When unstrained Ca2Ta2O7 (Fd-3m) is measured, the volume is 12.67 Å³/atom (diffraction). PBEsol gives cubic pyrochlore calcium pyrotantalate ((001) biaxial strain, ε = +2%) a volume per atom of 13 Å³ per atom.
SCAN predicts that Y₂C₃N₆ in No. 12 (remark: doubtful) has a harmonic mean of the directional hole effective masses of 1.571 mₑ.
HISS predicts that MnPt6Ni in P4/mmm has a near-Fermi-level density of states (DOS, window half-width ≈ 0.2 eV) of 0.485 states/eV per atom, a spin polarization near the Fermi level of 14.02 % and a max. atomic spin moment ms of 4.380 Bohr magnetons.
LDA predicts that MnRb₂Br₄ in No. 139 (remark: not the ground state) has a computed E_gap of 0.7 eV.
B3PW91 gives InScZn₃Se₆ in No. 146 a computed E_gap of 2.8 eV.
HSE06 predicts that Hg₂Mg₃Se₅ in No. 119 ((001) biaxial strain, ε = +1.5%) has a volume per atom of 28 Å³ per atom.
r2SCAN predicts that Pd₂Pt₂La₂P₃ in No. 119 has a near-Fermi-level density of states (DOS, window half-width ≈ 0.2 eV) of 0.222 states/eV per atom.
CHGNet 0.3.0 (machine-learned potential) predicts that In₄Pt₃Pd in No. 229 (+1.5% uniaxial deformation along [110]) has a ΔE vs. the undeformed cell of -0.362 meV per atom and a uniaxial stress σ (positive in tension) of -0.390 GPa.